First-principles data

| compound | space group | case | functional | cell volume per atom [Å³/atom] | observed |
|---|---|---|---|---|---|
| monoclinic TiTa₃C₄ | C2/m, No. 12 | - | MACE-MPA-0 (machine-learned potential) | 10.9 | - |
| CoNi3Al2 | P4mm | - | PBEsol | 11.2 | - |
| trigonal Pt₅Ni₂Si₂Ge₂ | P3m1, No. 156 | - | r²SCAN | 15.3 | - |
| orthorhombic ordered Hf₁.₅Ti₀.₅Pt₃ | Amm2, No. 38 | (001) biaxial strain, ε = +0.5% | r²SCAN | 17.2 | - |
| trigonal LaSnSbO₆ | P3̄1m, No. 162 | - | PBEsol | 14.4 | - |
| AlB2-type NbB₂ | P6/mmm, No. 191 | - | SCAN | 9.3 | - |
| tetragonal HfTe | P4/nmm, No. 129 | (001) biaxial strain, ε = +1.2% | r2SCAN+D3(BJ) | 24.9 | - |
| orthorhombic ordered ScTa₀.₅Nb₀.₅O₄ | Pnc2, No. 30 | pressurized to 8 GPa | PBEsol | 11.1 | - |
| CaAgSb | Pnma | +1% biaxial strain in the (001) plane | r2SCAN+D4+SOC | 24.9 | unstrained CaAgSb (Pnma): volume = 24.75 Å³/atom (diffraction) |
| hexagonal RbLiCrO₄ | P6₃, No. 173 | - | B1WC | 16.3 | volume = 16.89 Å³/atom (diffraction) |
| cubic Xe | Fm3̄m, No. 225 | pressurized to 4.5 GPa | HSE06+D3 | 42.0 | - |
| monoclinic ordered In₀.₈Ga₀.₂Sb₀.₄As₀.₆ | Cm, No. 8 | (100) biaxial strain, ε = -1% | r²SCAN | 29.4 | - |
| trigonal Hf₂ZnNi₃Al₂ | P3m1, No. 156 | - | MACE-MPA-0 (machine-learned potential) | 15.0 | - |
| trigonal BaRhBiO₆ | P312, No. 149 | - | r²SCAN | 16.3 | - |
| cubic Ru₂CoSi | F4̄3m, No. 216 | - | HSE06 | 13.0 | - |
| tetragonal CsAuC₂ | P4₂/mmc, No. 131 | - | PBEsol | 29.3 | - |